Calculated properties

Task: estimate the hybrid DFT (HSE06) result for the (100) surface of Cs2AgF4 [I4/mmm] (11.1 Å film).
Answer: calculated band gap 0.0 eV
When bulk Cs2AgF4 (phase not stated) is measured, the optical gap is 2.2 eV (optical absorption).

Task: estimate the SG4 result for the (100) surface of NiBi4 [P4/nbm] (13.0 Å film) (remark: doubtful: it includes the strain energy of another functional's geometry).
Answer: surface energy 0.5 J/m2

Q: What does PBEsol+D3(BJ) give for Ga2TeSe4 [I4/m]?
A: The mean electron effective mass is 0.18 m_e.

Q: What does DFT (PBEsol) give for the (11-20) WCr3Al2C2 surface [P3m1] (7.2 Å slab) (remark: doubtful)?
A: The work function is 4.1 eV.

Q: What does hybrid DFT (HSE06) give for NiHg4 [Im-3m]?
A: The density of states within about 0.4 eV of the Fermi level is 0.231 states/eV per atom.

Task: estimate the hybrid DFT (HSE06) result for the (110) L21 ZrCu2In surface (9.0 Å slab) (remark: doubtful: it includes the strain energy of another functional's geometry).
Answer: surface energy 1.6 J/m2

Q: What does HSE06+D3(BJ) give for a sheet of β-TeI [C2/m] (1 layer)?
A: The mean electron effective mass is 0.37 m_e.

Q: What does SOGGA give for neutral Cd(Te) (next to 4 Zn) in ordered Cd0.25Zn0.75Te [P-4m2] (32-atom cell, chemical potentials of the pure elements) (remark: doubtful: it includes the strain energy of another functional's geometry)?
A: The formation energy is 3.3 eV.

Task: estimate the BEEF-vdW result for TiIrCo4 [F-43m] (remark: doubtful: it includes the strain energy of another functional's geometry).
Answer: formation energy -0.2 eV/atom

Q: What does DFT (r2SCAN) give for neutral B(i) in ScSe [P63/mmc] (supercell size: 36 atoms)?
A: The density of states within about 0.4 eV of the Fermi level is 0.620 states/eV per atom.

Q: What does DFT (PBEsol) give for neutral V(Fe) in ZrFe6Ge6 [P6/mmm] (supercell size: 39 atoms) (remark: not the ground state)?
A: The mean outward shift of the defect site's first shell of neighbours is -0.062 Å and the largest shift of a host atom is 0.130 Å.

Task: estimate the SCAN+rVV10 result for Th2NSbO [I-4m2] (remark: doubtful).
Answer: mean electron effective mass 0.23 m_e

Task: estimate the DFT (LDA) result for the (110) PdCrO4 surface [I41md] (4.5 Å slab).
Answer: calculated band gap 0.6 eV

Q: What does DSH give for Tl(Rb) in RbCu2VS4 [Ama2] (1 of 4 replaced)?
A: The calculated widest gap near the Fermi level is 3.220 eV and the calculated gap between filled and empty levels is 3.220 eV.
In the lab, undoped RbCu2VS4 (Ama2) shows a band gap of 1.45 eV (optical measurement).

Q: What does r2SCAN+rVV10 give for Fe5Pd7 [C2/m]?
A: The calculated band gap is 0.0 eV.

Task: estimate the r2SCAN+D3(BJ)-ATM result for a free-standing 2D crystal of ordered GaTe0.25Se0.25S0.5 [Pm] (N = 3 layers) (remark: doubtful).
Answer: electron affinity 3.6 eV

Q: What does DFT (PBEsol) give for neutral N(i) in Ag4Cu [C2/m] (supercell size: 30 atoms) (remark: doubtful: it relaxed to a cell whose proportions differ from the given one's by over 8%)?
A: The density of states within about 0.4 eV of the Fermi level is 0.268 states/eV per atom.

Q: What does DFT (PBEsol) give for Ta6Mo3W2Co [Immm]?
A: The density of states within about 0.4 eV of the Fermi level is 0.644 states/eV per atom, the shear modulus (Hill average) is 105.0 GPa, the Young's modulus (Hill average) is 276.3 GPa, the highest zone-centre vibration of the computed cell is 242.8 cm⁻¹, the energy of mixing from Ta6Mo5Co and Ta6W5Co in the Immm structure is 3.977 meV/atom and the Poisson's ratio (Hill average) is 0.316.

Task: estimate the DFT (r2SCAN) result for AgInSO [P2/m].
Answer: volume 18 Å³/atom

Q: What does SevenNet-0 (machine-learned potential) give for the (100) ScPt2Zn surface [I-4m2] (3.8 Å slab)?
A: The surface energy is 1.3 J/m2.

Task: estimate the HISS result for the (101) Y5PdCu4 surface [P4/mmm] (10.1 Å slab).
Answer: density of states within about 0.2 eV of the Fermi level 0.509 states/eV per atom

Q: What does MACE-MPA-0 (machine-learned potential) give for neutral V(Ti) in TiNi7 [Fm-3m] (titanium-rich, 32 atoms/cell)?
A: The formation energy is 2.7 eV.

Task: estimate the SevenNet-0 (machine-learned potential) result for SnSO [P213].
Answer: energy of mixing from SnO2 and SnS2 in the Pa-3 structure 29.59 meV/atom

Task: estimate the hybrid DFT (HSE06) result for Hf(Sn) in Sr2SnO4 [P42/ncm] (1 of 4 replaced).
Answer: calculated widest gap near the Fermi level 4.786 eV and calculated gap between filled and empty levels 4.786 eV
When undoped Sr2SnO4 (Cmce) is measured, the optical gap is 4.6 eV (roughly, at an unstated temperature, by optical absorption).

Task: estimate the DFT (PBEsol) result for the (100) V4Pd surface [Fmmm] (9.2 Å slab).
Answer: mean distance to the nearest neighbour 2.448 Å, distance between the film's outermost nuclei 8.101 Å and shortest distance between two atoms 2.348 Å

Q: What does HSEsol give for a sheet of Sn2Ge2S3Se5 [Pm] (3 layers) (remark: doubtful)?
A: The electron affinity is 5.6 eV.

Task: estimate the AM05 result for HfZrTi2As2 [Cmcm].
Answer: density of states within about 0.4 eV of the Fermi level 0.595 states/eV per atom

Task: estimate the HSEsol result for ordered Cd0.2Hg0.8S [Cm].
Answer: calculated band gap 0.6 eV

Q: What does hybrid DFT (HSE06) give for P(C) in Ti3TaC2 [P63/mmc] (1 of 16 replaced)?
A: The substitution energy is 1.4 eV.

Q: What does hybrid DFT (HSE06) give for Ge5Si [P21]?
A: The calculated widest gap near the Fermi level is 0.572 eV and the calculated gap between filled and empty levels is 0.572 eV.

Q: What does DFT (r2SCAN) give for Y2Pt [Pnma]?
A: The density of states within about 0.4 eV of the Fermi level is 0.889 states/eV per atom.

Task: estimate the DFT (r2SCAN) result for Cr(Ni) in spinel Ni2GeO4 (1 of 8 replaced) (remark: doubtful: the moment doesn't fit the electron count, so bands are partly filled on this k-mesh).
Answer: net spin moment of the cell 16.44 μB and largest spin moment on one atom 2.701 μB